Simulation summary

MACE-MPA-0 (machine-learned potential) run on Zr2N2O (Cc) finished: volume per atom = 13.3 Å³ per atom
r2SCAN run on 3C-silicon carbide (F-43m) finished: volume per atom = 10.3 Å³ per atom [lab value: volume 10.35 Å³/atom (diffraction)]
SevenNet-l3i5 (machine-learned potential) run on hcp Pt (P63/mmc) finished: volume per atom = 15.8 Å³ per atom [lab value: Pt (Fm-3m): volume 15.08 Å³/atom (diffraction)]
PBEsol run on Pb2SeTe (R-3m) finished: volume per atom = 30.6 Å³ per atom
PBE+U run on CsNiBO3 (P2_12_12_1) finished: volume per atom = 15.3 Å³ per atom
PBE+U run on SrTlV2F11 (I4/m) finished: volume per atom = 14.9 Å³ per atom
RPBE run on FeIr3Ni2 (P3m1) finished: volume per atom = 13.1 Å³ per atom
PET-OMat-S (machine-learned potential) run on FeNi3B2 (Fmm2), +3% [010] uniaxial strain (remark: not the ground state) finished: volume per atom = 8.9 Å³ per atom
GFN1-xTB (tight binding) run on In4GaAl2P7 (R3m), +3% [11-20] uniaxial strain finished: volume per atom = 24.6 Å³ per atom
PBE run on zinc-blende AlAs (F-43m), -1.5% biaxial strain in the (001) plane finished: volume per atom = 23.2 Å³ per atom [lab value: unstrained AlAs (F-43m): volume 22.67 Å³/atom (diffraction)]
PBE run on ZrTaAl2 (P4/mmm) finished: volume per atom = 18.0 Å³ per atom
MACE-MPA-0 (machine-learned potential) run on InAlPBi (Pmm2) (remark: doubtful: it relaxed to a cell whose proportions differ from the given one's by over 8%) finished: volume per atom = 29.0 Å³ per atom
PBE run on Fe2CuNi (P3m1) finished: volume per atom = 11.7 Å³ per atom
PBEsol run on NaLaTi2O6 (P4/mmm), -1.2% uniaxial strain along [010] finished: volume per atom = 11.5 Å³ per atom
PBEsol run on ordered In0.5Al0.5P (P-4m2) finished: volume per atom = 22.8 Å³ per atom
PBEsol run on HfV3N4 (Cmmm) finished: volume per atom = 9.3 Å³ per atom
PBE run on hexagonal barium chloride, -3% [0001] uniaxial strain finished: volume per atom = 29.8 Å³ per atom [lab value: unstrained BaCl2 (Fm-3m): volume 32.95 Å³/atom (diffraction)]
PBE+D3(BJ) run on InAl5N3As3 (P3m1) finished: volume per atom = 16.3 Å³ per atom
PBEsol run on HfTaNb2N4 (P4/mmm) finished: volume per atom = 10.7 Å³ per atom
PBE+D4 run on trigonal Te (P3121) finished: volume per atom = 32.0 Å³ per atom [lab value: volume 34.00 Å³/atom (diffraction)]
r2SCAN run on PbGe (F-43m), at 4.5 GPa finished: volume per atom = 29.5 Å³ per atom
GFN1-xTB (tight binding) run on TaRu3O8 (Cmmm) (remark: doubtful: it relaxed to a cell whose proportions differ from the given one's by over 8%) finished: volume per atom = 10.8 Å³ per atom
PBEsol run on rock salt tin telluride (Fm-3m) finished: volume per atom = 30.9 Å³ per atom [lab value: volume 31.11 Å³/atom (diffraction)]
MACE-MPA-0 (machine-learned potential) run on In6WO12 (R-3), -0.75% (0001) biaxial strain finished: volume per atom = 12.8 Å³ per atom [lab value: unstrained In6WO12 (R-3): volume 12.19 Å³/atom (diffraction)]